{"compound": "cubic Laves phase ZrZn₂", "system": "under uniaxial strain of -3% in the [001] direction, other dimensions fixed", "method": "DFT (r2SCAN)", "remark": "doubtful: the k-mesh, or the interpolation on it, may be too coarse", "electron-phonon coupling constant λ": 0.908}
{"compound": "Pd", "space_group": "Fm-3m", "method": "DFT (r2SCAN)", "electron-phonon coupling constant λ": 0.394, "electrons' mean free path at 300 K [nm]": 7.827}
{"compound": "CsCl-type RhAl", "method": "DFT-PBEsol", "electron-phonon coupling constant λ": 0.117, "electrons' mean free path at 300 K [nm]": 55.90}
{"compound": "rock-salt HfN", "space_group": "Fm3̄m", "system": "external pressure of 20 GPa", "method": "DFT-PBEsol", "remark": "doubtful", "electron-phonon coupling constant λ": 0.636}
{"compound": "hcp Zr", "system": "-1% (0001) biaxial strain", "method": "DFT-PBEsol", "remark": "doubtful: the k-mesh, or the interpolation on it, may be too coarse", "electron-phonon coupling constant λ": 0.757, "experimental value": "Zr (hcp, P63/mmc): electron–phonon coupling constant 0.41 (by McMillan's formula, Coulomb pseudopotential taken as 0.13)"}
{"compound": "hexagonal MgB₂", "system": "uniaxially strained by -1% along [112̄0]", "method": "DFT-PBEsol", "electron-phonon coupling constant λ": 0.591, "electrons' mean free path at 300 K [nm]": 19.70, "experimental value": "unstrained MgB2 (P6/mmm): electron–phonon coupling constant 0.9 (by McMillan's formula, from measured Tc and average phonon energy, mu* = 0.1 assumed)"}
{"compound": "MgLa", "space_group": "Pm3̄m", "system": "fixed MgY cell", "method": "DFT-PBEsol", "remark": "doubtful", "electron-phonon coupling constant λ": 0.564, "electrons' mean free path at 300 K [nm]": 3.995}
{"compound": "NaPd", "space_group": "Fd3̄m", "method": "DFT-PBEsol", "remark": "doubtful", "electron-phonon coupling constant λ": 0.191, "electrons' mean free path at 300 K [nm]": 13.46}
{"compound": "Li", "space_group": "Im-3m", "system": "at 0.5 GPa", "method": "DFT (r2SCAN)", "electron-phonon coupling constant λ": 0.454, "electrons' mean free path at 300 K [nm]": 12.68, "experimental value": "Li (phase not stated) at ambient pressure: electron–phonon coupling constant 0.4 (recommended thermodynamic lambda)"}
{"compound": "Ag", "system": "external pressure of 4.5 GPa", "method": "DFT-PBEsol", "electron-phonon coupling constant λ": 0.109, "electrons' mean free path at 300 K [nm]": 58.29, "experimental value": "Ag (Fm-3m) at ambient pressure: electron–phonon coupling constant 0.11 (tunnelling)"}
{"compound": "AlB2-type HfB₂", "method": "DFT-PBEsol", "remark": "doubtful", "electron-phonon coupling constant λ": 0.123}
{"compound": "Mg₂Cd", "space_group": "Fm3̄m", "system": "fixed Mg₂Sn cell", "method": "DFT (r2SCAN)", "electron-phonon coupling constant λ": 0.368, "electrons' mean free path at 300 K [nm]": 15.41}
{"compound": "fluorite-type LaH2", "space_group": "Fm-3m", "system": "at 5 GPa", "method": "DFT-PBEsol", "electron-phonon coupling constant λ": 0.200, "electrons' mean free path at 300 K [nm]": 11.00}
{"compound": "antiperovskite La3InN", "space_group": "Pm-3m", "method": "DFT-PBEsol", "electron-phonon coupling constant λ": 0.367, "electrons' mean free path at 300 K [nm]": 6.166}
{"compound": "ordered Nb₀.₅Ta₀.₅", "space_group": "Pm3̄m", "method": "DFT-PBEsol", "electron-phonon coupling constant λ": 1.093, "electrons' mean free path at 300 K [nm]": 3.207, "experimental value": "NbTa (alloy, Im-3m): electron–phonon coupling constant 0.78 (by McMillan's formula, from measured Tc and Debye temperature)"}
{"compound": "rock-salt LaS", "system": "external pressure of 2 GPa", "method": "DFT-PBEsol", "electron-phonon coupling constant λ": 0.337, "electrons' mean free path at 300 K [nm]": 8.605}